Calculated properties

Sc₂ZrN₃ (Immm, No. 71) by r2SCAN+rVV10 => cell volume per atom 11.5 Å3/atom
Zn₈CrTi₇N₁₆ (P1, No. 1) by r2SCANh => cell volume per atom 11.8 Å3/atom
YIn2Sn (P4/mmm) by r²SCAN => cell volume per atom 25.1 Å3/atom
InSiTe₃ (P3̄1m, No. 162) by vdW-DF-cx => cell volume per atom 30.4 Å3/atom
Li₄OCl₂ (I4/mmm, No. 139) by r²SCAN => cell volume per atom 13.2 Å3/atom
MnSc₇V₈O₃₂ (P1, No. 1) by r2SCANh => cell volume per atom 10.3 Å3/atom
Ca₂V₃O₈ (C2/m, No. 12) by HSE06 => cell volume per atom 12.0 Å3/atom
Cu₇MgIn₈Te₁₆ (I4̄, No. 82) by HSEsol => cell volume per atom 30.2 Å3/atom
olivine-type Ca₂SiSe₄ by r²SCAN => cell volume per atom 28.4 Å3/atom
Ca₂Mg₂NiAs₃ (P6₃/mmc, No. 194) by r²SCAN => cell volume per atom 21.6 Å3/atom
Ba₆Mo₃O₁₂(SO₆) (R3, No. 146) by HSE06 => cell volume per atom 14.6 Å3/atom
Sr₃Pd₂Ga₉ (Immm, No. 71) by r2SCAN+rVV10 => cell volume per atom 19.8 Å3/atom
Y16C7SbS8 (P-1) by HSE06 => cell volume per atom 19.7 Å3/atom
Mn₂Pt₅Ga (Cmmm, No. 65) by r²SCAN => cell volume per atom 14.9 Å3/atom
Ta₃S₂ (Aem2, No. 39) by r²SCAN => cell volume per atom 18.3 Å3/atom [experiment: volume = 18.05 Å³/atom (diffraction)]
Cu₁₆MgCd₇O₃₂ (I4̄, No. 82) by r2SCAN+U => cell volume per atom 10.5 Å3/atom
NiSnP (P21/c) by r²SCAN => cell volume per atom 16.8 Å3/atom
Li₄Sn₃Se₈ (R3̄m, No. 166) by r²SCAN => cell volume per atom 23.6 Å3/atom
HfTaN₂ (Pbcm, No. 57) by PBEsol => cell volume per atom 10.9 Å3/atom
Rb2SbBr5 (Pnma) by r2SCAN+rVV10 => cell volume per atom 36.0 Å3/atom
Li₂MnN₂ (Ibam, No. 72) by r2SCANh => cell volume per atom 10.1 Å3/atom
Lu2TiO5 (Ama2) by r²SCAN => cell volume per atom 13.9 Å3/atom
LaIr₃B₂ (P6/mmm, No. 191) by r²SCAN => cell volume per atom 13.9 Å3/atom [experiment: volume = 13.82 Å³/atom (diffraction)]
ordered ZnTe₀.₇₅Se₀.₂₅ (Pmm2, No. 25) by HSE06+D3 => cell volume per atom 26.1 Å3/atom